Calculations on CuAl (P4₂/mmc) (on the lattice of AgAl) with TPSS yield a near-Fermi-level density of states (DOS, window half-width ≈ 0.2 eV) of 0.327 states/eV per atom.

With DFT (PBEsol), we obtain for epsilon-Ag3Sn (Pmmn) (+1% biaxial strain in the (001) plane) a V/N of 18.3 Å^3/atom. Measurements on unstrained Ag3Sn (Pmmn) find a volume of 18.49 Å³/atom (diffraction).

Calculations on In₄BP₄Sb (R3m) (at 3 GPa) with hybrid DFT (HSE06) yield a V/N of 23.6 Å^3/atom.

With DFT (r2SCAN), we obtain for BaRaPd₂O₆ (P3m1) a me* of 1.46 m₀.

Calculations on Ga₂SSe₂ (I4₁md) with DFT (PBEsol) yield a me* of 0.20 m₀.

Calculations on Ga₅P₂As₃ (I4̄m2) with MACE-MPA-0 (machine-learned potential) yield a V/N of 22.5 Å^3/atom.

With hybrid DFT (HSE06), we obtain for PdPtAgAl (I4/mmm) a heat of formation of -0.78 eV/atom.

Calculations on CoCrF₆ (R3̄) with DFT (r2SCAN) (remark: not the ground state) yield a magnetic moment of 0.78 μB/atom.

With HISS, we obtain for MgAlGaSnAs₄ (I4̄) (at 2 GPa) a frequency of the lowest Γ-point optical mode (negative values denote imaginary frequencies) of 79.36 cm-1.

Calculations on C15 Laves phase TaV₂ with DFT (LDA) yield a heat of formation of -0.10 eV/atom.

With hybrid DFT (HSE06), we obtain for La₃YAs₄ (Cmmm) (remark: without LO-TO splitting) a maximum zone-center phonon frequency (no LO-TO splitting) of 185 cm-1.

Calculations on elpasolite Cs₂KCuF₆ with PBEsol+U+SOC yield a maximum local spin moment of 1.167 μ_B and a largest single-atom μ_orb (magnitude) of 0.110 μ_B.

With DFT (PBEsol), we obtain for Cs3RbPb4Br12 (Pm) a V/N of 36.2 Å^3/atom.

With DFT (LDA), we obtain for Ti₃RuRh₂ (P4/mmm) a near-Fermi-level density of states (DOS, window half-width ≈ 0.2 eV) of 1.010 states/eV per atom.

Calculations on CdY2Ag (P4/mmm) with MS2 yield a V/N of 24.6 Å^3/atom.

With DFT (LDA), we obtain for Ti₂GeSi₂ (Immm) a near-Fermi-level density of states (DOS, window half-width ≈ 0.2 eV) of 0.306 states/eV per atom.

Calculations on Al₅PAs₄ (I4̄m2) with DFT (PBEsol) yield a static dielectric constant of 11.3.

Calculations on ScCuAu₃Sn (R3m) with DFT (r2SCAN) yield a computed Eg of 0.00 eV.

Calculations on Ba₄PI₄Br (C2/m) (-0.8% biaxial strain in the (100) plane) with DFT (r2SCAN) (remark: without LO-TO splitting) yield a maximum zone-center phonon frequency (no LO-TO splitting) of 198 cm-1.

With hybrid DFT (HSE06), we obtain for MgCuAl (Imma) a near-Fermi-level density of states (DOS, window half-width ≈ 0.4 eV) of 0.218 states/eV per atom.

With DFT (r2SCAN), we obtain for Rb₄GaI₅ (I4) (remark: without LO-TO splitting) a maximum zone-center phonon frequency (no LO-TO splitting) of 98 cm-1.

With hybrid DFT (HSE06), we obtain for NaTl₂TaO₄ (Cm) a computed Eg of 3.81 eV.

With PET-OMAD-S+D3(BJ) (machine-learned potential), we obtain for HP1-SiS₂ (P2₁/c) (at 8 GPa) (remark: without LO-TO splitting) a maximum zone-center phonon frequency (no LO-TO splitting) of 610 cm-1. Measurements on SiS2 (bulk chain structure of edge-sharing tetrahedra, Ibam) at ambient pressure find a highest zone-centre phonon of 630 cm⁻¹ (Raman).

With MS0, we obtain for W₂B₃ (Imm2) a V/N of 9.6 Å^3/atom.

Calculations on Hg₅Se₂Te₃ (R3m) with Stillinger-Weber (force field) (remark: without LO-TO splitting) yield a maximum zone-center phonon frequency (no LO-TO splitting) of 206 cm-1.

Calculations on Na₂BaSrP₂ (P4̄m2) with r2SCAN+D3(BJ) (remark: without LO-TO splitting) yield a maximum zone-center phonon frequency (no LO-TO splitting) of 233 cm-1.

With TM, we obtain for L12 MnNi₃ (+2% uniaxial strain along [001]) a near-Fermi-level density of states (DOS, window half-width ≈ 0.2 eV) of 0.750 states/eV per atom, a Fermi-surface average of vF of 3.264 10⁵ m/s, a degree of spin polarisation around EF of 8.07 %, a maximum local spin moment of 3.311 μ_B, an E(ε) − E(0) of 2.453 meV per atom and a uniaxial stress σ (positive in tension) of 3.804 GPa. When unstrained MnNi3 (Pm-3m) is measured, the ordered moment is 3.18 μB (for Mn, ordered alloy, average Mn moment).

With DFT (r2SCAN), we obtain for InAsO₄ (I4̄) (remark: without LO-TO splitting) a maximum zone-center phonon frequency (no LO-TO splitting) of 886 cm-1.

Calculations on wolframite-type MgWO4 (P2/c) (+2% biaxial strain in the (001) plane) with hybrid DFT (HSE06) yield a lattice parameter a of 4.784 Å, a length of lattice vector b of 5.798 Å, a lattice parameter c of 4.856 Å, a crystal density of 6.710 g/cm³, an average nearest-neighbour interatomic distance of 1.869 Å and a shortest bond length from O to its first coordination sphere of 1.785 Å. As measured, MgWO4 (P2/c) has a = 4.686, b = 5.674, c = 4.927 Å (powder XRD, on the paper's own axes). As measured, unstrained MgWO4 (P2/c) has a density of 6841 kg/m³.

Calculations on Ta₃Nb₅ (P4/mmm) with PET-MAD-S 1.6 (machine-learned potential) yield an elastic stiffness c44 of 21.06 GPa, a Poisson's ratio from the Hill-averaged bulk and shear moduli of 0.413, a speed of sound (longitudinal, polycrystalline) of 3.543 km/s, a polycrystalline transverse sound velocity of 1.364 km/s and a Debye temperature ΘD from the average sound velocity of 175.0 K.

With optPBE-vdW, we obtain for Mn₂CoIn (F4̄3m) (-1% biaxial strain in the (111) plane) (remark: not the ground state) a computed Eg of 0.00 eV.

With hybrid DFT (HSE06), we obtain for NaLiSn₂Br₆ (R3) (remark: without LO-TO splitting) a maximum zone-center phonon frequency (no LO-TO splitting) of 208 cm-1.